Calculated properties

Pd3Co3Pt2Ni2 in P4mm | TM | density of states within about 0.2 eV of the Fermi energy: 1.055 states/eV per atom | spin polarization near the Fermi level: -65.77 % | highest spin moment of any atom: 1.973 Bohr magnetons
Zr3Ga2 in P4/mbm | HSE03 | density of states within about 0.2 eV of the Fermi energy: 0.937 states/eV per atom
NbMoB2 (niobium molybdenum boride) in Amm2 | M06-SX | density of states within about 0.2 eV of the Fermi energy: 0.279 states/eV per atom | mean Fermi velocity ⟨v_F⟩: 7.733 10⁵ m/s
Sr-Ag-Al-Ga compound SrAgAl3Ga3 in P4mm | AM05 (remark: doubtful) | density of states within about 0.2 eV of the Fermi energy: 0.243 states/eV per atom
CrB-type niobium monoboride, +1% isotropic strain within the (010) plane | rev-vdW-DF2 | density of states within about 0.2 eV of the Fermi energy: 0.242 states/eV per atom | mean Fermi velocity ⟨v_F⟩: 5.686 10⁵ m/s
indium in I4/mmm | rVV10 | density of states within about 0.2 eV of the Fermi energy: 0.477 states/eV per atom | mean Fermi velocity ⟨v_F⟩: 13.72 10⁵ m/s
Hf3S4Te2 in C2/m | r²SCAN+D3(BJ) | density of states within about 0.2 eV of the Fermi energy: 0.102 states/eV per atom
La-Ga-Al-Pb compound La2GaAl2Pb in P-6m2, same cell size and shape as La2GaAl2Ge | r2SCAN | density of states within about 0.2 eV of the Fermi energy: 0.373 states/eV per atom
SnGeSi4C4 in Cm, -3.6% biaxial strain in the (010) plane | HSE06 | density of states within about 0.2 eV of the Fermi energy: 0.035 states/eV per atom
InSbSe2 in C2/c | PBEsol | density of states within about 0.2 eV of the Fermi energy: 0.212 states/eV per atom
La-Pd-Au compound La2Pd3Au4 in Fmmm, -3% isotropic strain within the (100) plane | r2SCAN | density of states within about 0.2 eV of the Fermi energy: 0.394 states/eV per atom | energy difference ΔE with respect to the unstrained lattice: 27.88 meV per atom | mean in-plane stress σ_∥ (positive = tensile): -7.743 GPa
Pt-Ag compound Pt2Ag3 in I4/mmm | r2SCAN | density of states within about 0.2 eV of the Fermi energy: 0.405 states/eV per atom | G_VRH: 43.91 GPa | E_VRH: 120.5 GPa | elastic tensor component C11: 262.3 GPa | elastic tensor component C12: 89.59 GPa | elastic tensor component C13: 130.0 GPa
fct PtCo, -0.75% isotropic strain within the (001) plane | r2SCAN | density of states within about 0.2 eV of the Fermi energy: 0.727 states/eV per atom | mean Fermi velocity ⟨v_F⟩: 4.678 10⁵ m/s | spin polarization near the Fermi level: -58.07 % | highest spin moment of any atom: 2.152 Bohr magnetons | mean in-plane stress σ_∥ (positive = tensile): -3.196 GPa; vs measured: PtCo (P4/mmm): ordered moment = 1.7 μB (for Co, on a powder)
L21 InNi2U, +2.4% isotropic strain within the (001) plane | HISS | density of states within about 0.2 eV of the Fermi energy: 0.701 states/eV per atom | mean Fermi velocity ⟨v_F⟩: 3.692 10⁵ m/s | energy difference ΔE with respect to the unstrained lattice: 12.91 meV per atom | mean in-plane stress σ_∥ (positive = tensile): 4.975 GPa
BaSrNi6 in R-3m, at 4 GPa | PBEsol | density of states within about 0.2 eV of the Fermi energy: 0.876 states/eV per atom
Ti-W compound Ti5W4 in P-3m1 | r2SCAN | density of states within about 0.2 eV of the Fermi energy: 1.321 states/eV per atom
Hf3SiC in Cmcm, -0.8% isotropic strain within the (001) plane | PBEsol | density of states within about 0.2 eV of the Fermi energy: 0.531 states/eV per atom | energy difference ΔE with respect to the unstrained lattice: 2.421 meV per atom | mean in-plane stress σ_∥ (positive = tensile): -2.714 GPa
IrRu4Ag3 in P3m1, on the lattice of IrCo4Ag3 | PBEsol | density of states within about 0.2 eV of the Fermi energy: 0.629 states/eV per atom
Mg5Y3 in I4/mmm | HSE06 | density of states within about 0.2 eV of the Fermi energy: 0.524 states/eV per atom
Mg-La-Co compound MgLa2Co2 in Cmmm, [001] axis strained uniaxially by -2.4% | BEEF-vdW | density of states within about 0.2 eV of the Fermi energy: 1.213 states/eV per atom | spin polarization near the Fermi level: -36.01 % | highest spin moment of any atom: 0.835 Bohr magnetons
Mn-Ni-Al compound MnNi2Al5 in I4/mmm | SOGGA | density of states within about 0.2 eV of the Fermi energy: 0.334 states/eV per atom | spin polarization near the Fermi level: -7.00 % | highest spin moment of any atom: 2.361 Bohr magnetons | E_MCA (positive: easy axis, negative: easy plane): 0.004 meV per atom | K_u: 0.048 MJ/m³ | μ_orb of the most magnetic element: 0.013 Bohr magnetons
MnN2Se2 in P-3m1 | PBEsol | density of states within about 0.2 eV of the Fermi energy: 0.236 states/eV per atom | spin polarization near the Fermi level: -49.53 % | highest spin moment of any atom: 2.965 Bohr magnetons
dicopper tin trisulfide in Immm | HSE06 | density of states within about 0.2 eV of the Fermi energy: 0.388 states/eV per atom
In2B2NAs3 in Amm2, pressurized to 3 GPa | HSEsol (remark: doubtful) | density of states within about 0.2 eV of the Fermi energy: 0.266 states/eV per atom